| Crystal | Space group | Case | Theory | Calculated energy gap [eV] | expt. |
|---|---|---|---|---|---|
| PdAuBi₈ | C222, no. 21 | - | LAK | 0.0 | - |
| HfTaC2 | P-4m2 | - | vdW-DF | 0.0 | - |
| ScNbO₄ | P4̄m2, no. 115 | in the YNbO₄ lattice | LDA | 1.7 | unstrained ScNbO4 (monoclinic wolframite-type, P2/c): band gap 4.8 eV (powder, UV-vis diffuse reflectance) |
| VO2 | I41/amd | at 3 GPa | PBEsol | 0.0 | VO2 (monoclinic, P21/c) at ambient pressure: optical gap 0.62 eV (semiconducting phase, just below the 340 K transition, optical measurements) |
| InSc₂N₃ | P3̄m1, no. 164 | - | PBE | 1.0 | - |
| Ni₄In₇Sb | R3m, no. 160 | (0001)-plane biaxial strain: +2.4% | PBE | 0.0 | - |
| InGaO3 | Cm | - | PBEsol | 1.4 | InGaO3 (β-Ga2O3 type, C2/m): band gap 3.3 eV (approximate) |
| Ti₆SnSb | P6̄m2, no. 187 | at a pressure of 7.5 GPa | PBEsol | 0.0 | - |
| KNa5S6 | Amm2 | - | LDA | 0.7 | - |
| Ga₇AlP₃As₅ | Cm, no. 8 | (001)-plane biaxial strain: -0.8% | PBE | 1.0 | - |
| Te | Pm3̄m, no. 221 | - | revPBE+D3(BJ) | 0.0 | Te (trigonal): band gap 0.33 eV (thermal gap) |
| SnSiO₄ | P2₁, no. 4 | uniaxial strain ∥ [100]: +3.6%, transverse dimensions constant | HSE06@PBE | 4.2 | - |